First-principles data

| Crystal | Space group | measured | Method | Remark | Result |
|---|---|---|---|---|---|
| BaIn2 | P6/mmm | - | PBEsol | - | C13 23.06 GPa; C33 27.36 GPa; C44 19.65 GPa; polycrystalline Poisson's ratio ν (Hill average) 0.253; speed of sound (longitudinal, polycrystalline) 3.065 km/s; polycrystalline transverse sound velocity 1.762 km/s |
| VPtGa | P-62m | - | PBEsol | - | C13 125.9 GPa; C33 299.5 GPa; C44 69.31 GPa; largest on-site spin moment 0.417 μ_B; polycrystalline Poisson's ratio ν (Hill average) 0.347; speed of sound (longitudinal, polycrystalline) 4.874 km/s |
| NaClF6 | R-3 | - | PBEsol+D3(BJ) | - | C13 19.27 GPa; C33 57.96 GPa; C44 12.95 GPa; polycrystalline Poisson's ratio ν (Hill average) 0.382; speed of sound (longitudinal, polycrystalline) 3.196 km/s; polycrystalline transverse sound velocity 1.398 km/s |
| MnFe2Ru | I4/mmm | - | PBEsol | - | C13 250.6 GPa; C33 454.1 GPa; C44 234.1 GPa; polycrystalline Poisson's ratio ν (Hill average) 0.280; speed of sound (longitudinal, polycrystalline) 7.284 km/s; polycrystalline transverse sound velocity 4.030 km/s |
| Be2SnGeP4 | I-4 | - | PBEsol | - | C13 54.98 GPa; C33 140.9 GPa; C44 69.51 GPa; polycrystalline Poisson's ratio ν (Hill average) 0.221; speed of sound (longitudinal, polycrystalline) 6.512 km/s; polycrystalline transverse sound velocity 3.896 km/s |
| NaAsTe2 | R-3m | - | PBEsol | - | C13 21.80 GPa; C33 49.85 GPa; C44 19.60 GPa; polycrystalline Poisson's ratio ν (Hill average) 0.258; speed of sound (longitudinal, polycrystalline) 3.466 km/s; polycrystalline transverse sound velocity 1.979 km/s |
| Sr2BiCl | R-3m | - | BEEF-vdW | - | C13 13.23 GPa; C33 21.50 GPa; C44 11.49 GPa; polycrystalline Poisson's ratio ν (Hill average) 0.291; speed of sound (longitudinal, polycrystalline) 2.656 km/s; polycrystalline transverse sound velocity 1.441 km/s |
| InGa4P5 | I-4 | - | PBEsol | - | C13 58.69 GPa; C33 125.3 GPa; C44 61.21 GPa; polycrystalline Poisson's ratio ν (Hill average) 0.253; H_V (empirical estimate) 7.215 GPa; speed of sound (longitudinal, polycrystalline) 5.778 km/s |
| Ti2Pd2GeSi | R3m | - | PBEsol | - | C13 100.1 GPa; C33 263.2 GPa; C44 51.32 GPa; polycrystalline Poisson's ratio ν (Hill average) 0.331; speed of sound (longitudinal, polycrystalline) 5.849 km/s; polycrystalline transverse sound velocity 2.937 km/s |
| AgCuCdSiS4 | I-4 | - | PBEsol | - | C13 65.83 GPa; C33 91.16 GPa; C44 31.47 GPa; polycrystalline Poisson's ratio ν (Hill average) 0.360; speed of sound (longitudinal, polycrystalline) 4.890 km/s; polycrystalline transverse sound velocity 2.286 km/s |
| GaAl4Sb5 | I-4m2 | - | PBEsol | - | C13 39.73 GPa; C33 80.42 GPa; C44 37.32 GPa; polycrystalline Poisson's ratio ν (Hill average) 0.267; H_V (empirical estimate) 4.449 GPa; speed of sound (longitudinal, polycrystalline) 4.541 km/s |
| TiNbCN | P4/mmm | TiNbCN (alloy, Fm-3m): Poisson's ratio 0.22 (sound velocity) | r2SCAN | - | C13 147.3 GPa; C33 623.6 GPa; C44 173.5 GPa; polycrystalline Poisson's ratio ν (Hill average) 0.231; speed of sound (longitudinal, polycrystalline) 9.232 km/s; polycrystalline transverse sound velocity 5.463 km/s |
| Cs2MgPbSe4 | I-42m | - | PBEsol+D3 | - | C13 8.98 GPa; C33 66.88 GPa; C44 9.70 GPa; polycrystalline Poisson's ratio ν (Hill average) 0.287; speed of sound (longitudinal, polycrystalline) 2.613 km/s; polycrystalline transverse sound velocity 1.427 km/s |
| Ca3Se2Te | P-3m1 | - | LDA | - | C13 35.93 GPa; C33 85.85 GPa; C44 43.05 GPa; polycrystalline Poisson's ratio ν (Hill average) 0.235; speed of sound (longitudinal, polycrystalline) 4.769 km/s; polycrystalline transverse sound velocity 2.806 km/s |
| NaIrS2 | P-3m1 | - | PBEsol | - | C13 41.35 GPa; C33 97.96 GPa; C44 27.17 GPa; polycrystalline Poisson's ratio ν (Hill average) 0.280; speed of sound (longitudinal, polycrystalline) 4.508 km/s; polycrystalline transverse sound velocity 2.491 km/s |
| Ni2CuAl | I4/mmm | - | HSE06 | - | C13 156.0 GPa; C33 211.1 GPa; C44 126.3 GPa; polycrystalline Poisson's ratio ν (Hill average) 0.307; speed of sound (longitudinal, polycrystalline) 6.039 km/s; polycrystalline transverse sound velocity 3.188 km/s |
| Sc2Se3 (scandium(III) selenide) | R-3c | - | HSE06 | - | C13 52.88 GPa; C33 114.8 GPa; C44 39.51 GPa; polycrystalline Poisson's ratio ν (Hill average) 0.303; speed of sound (longitudinal, polycrystalline) 5.075 km/s; polycrystalline transverse sound velocity 2.699 km/s |
| Mg3Zn2O5 | R-3m | - | PBEsol | - | C13 93.04 GPa; C33 325.1 GPa; C44 76.67 GPa; polycrystalline Poisson's ratio ν (Hill average) 0.271; speed of sound (longitudinal, polycrystalline) 7.697 km/s; polycrystalline transverse sound velocity 4.316 km/s |
| CaAg2S2 | P-3m1 | - | PBEsol | - | C13 49.33 GPa; C33 104.3 GPa; C44 32.89 GPa; polycrystalline Poisson's ratio ν (Hill average) 0.313; speed of sound (longitudinal, polycrystalline) 4.558 km/s; polycrystalline transverse sound velocity 2.378 km/s |
| Na2SrSnCl6 | R3 | - | PBEsol+D3 | doubtful: it relaxed to a cell whose proportions differ from the given one's by over 8% | C13 18.03 GPa; C33 20.51 GPa; C44 7.37 GPa; polycrystalline Poisson's ratio ν (Hill average) 0.367; speed of sound (longitudinal, polycrystalline) 3.279 km/s; polycrystalline transverse sound velocity 1.503 km/s |
| SrCa2Zn | P4/mmm | - | HSE12s | - | C13 12.71 GPa; C33 31.10 GPa; C44 12.34 GPa; polycrystalline Poisson's ratio ν (Hill average) 0.245; speed of sound (longitudinal, polycrystalline) 3.671 km/s; polycrystalline transverse sound velocity 2.134 km/s |
| LuCdPO | R-3m | - | PBEsol | - | C13 66.13 GPa; C33 160.3 GPa; C44 60.38 GPa; polycrystalline Poisson's ratio ν (Hill average) 0.285; speed of sound (longitudinal, polycrystalline) 4.530 km/s; polycrystalline transverse sound velocity 2.484 km/s |
| HfTiN2S | I4mm | - | LDA | - | C13 107.4 GPa; C33 242.6 GPa; C44 4.43 GPa; polycrystalline Poisson's ratio ν (Hill average) 0.412 |
| TiNiPd2 | P4/mmm | - | HSE06 | - | C13 151.8 GPa; C33 295.6 GPa; C44 114.8 GPa; polycrystalline Poisson's ratio ν (Hill average) 0.291; speed of sound (longitudinal, polycrystalline) 5.837 km/s; polycrystalline transverse sound velocity 3.171 km/s |
| TaVMoRu | P4mm | - | HSE06 | - | C13 146.6 GPa; C33 505.2 GPa; C44 100.8 GPa; polycrystalline Poisson's ratio ν (Hill average) 0.292; speed of sound (longitudinal, polycrystalline) 6.032 km/s; polycrystalline transverse sound velocity 3.268 km/s |
| GaMg2Ge | R3m | - | PBEsol | - | C13 35.44 GPa; C33 62.63 GPa; C44 10.54 GPa; ħω_p (directional average) 6.020 eV; intraband plasma energy for polarisation parallel to the basal plane 5.012 eV; c-axis Drude plasma frequency 7.648 eV |
| AgLiIn2Se4 | I-4 | - | PBEsol | - | C13 36.34 GPa; C33 53.41 GPa; C44 19.70 GPa; polycrystalline Poisson's ratio ν (Hill average) 0.351; speed of sound (longitudinal, polycrystalline) 3.392 km/s; polycrystalline transverse sound velocity 1.625 km/s |
| Mg5S4Se | I4/mmm | - | PBEsol | - | C13 39.11 GPa; C33 146.2 GPa; C44 51.30 GPa; polycrystalline Poisson's ratio ν (Hill average) 0.217; speed of sound (longitudinal, polycrystalline) 6.891 km/s; polycrystalline transverse sound velocity 4.143 km/s |
| Au3TaS3Te | R3m | - | PBEsol | - | C13 27.42 GPa; C33 48.59 GPa; C44 23.86 GPa; polycrystalline Poisson's ratio ν (Hill average) 0.276; speed of sound (longitudinal, polycrystalline) 2.858 km/s; polycrystalline transverse sound velocity 1.590 km/s |
| BeCd2Zn3Te6 | P3m1 | - | PBEsol | - | C13 29.89 GPa; C33 92.67 GPa; C44 17.37 GPa; polycrystalline Poisson's ratio ν (Hill average) 0.313; speed of sound (longitudinal, polycrystalline) 3.610 km/s; polycrystalline transverse sound velocity 1.884 km/s |
| HfRhAu2 | P4/mmm | - | PBEsol | - | C13 175.8 GPa; C33 246.0 GPa; C44 78.15 GPa; polycrystalline Poisson's ratio ν (Hill average) 0.380; speed of sound (longitudinal, polycrystalline) 3.998 km/s; polycrystalline transverse sound velocity 1.761 km/s |
| KIn4I5 | I4/m | - | PBEsol | - | C13 3.53 GPa; C33 43.75 GPa; C44 2.51 GPa; polycrystalline Poisson's ratio ν (Hill average) 0.326; speed of sound (longitudinal, polycrystalline) 2.344 km/s; polycrystalline transverse sound velocity 1.192 km/s |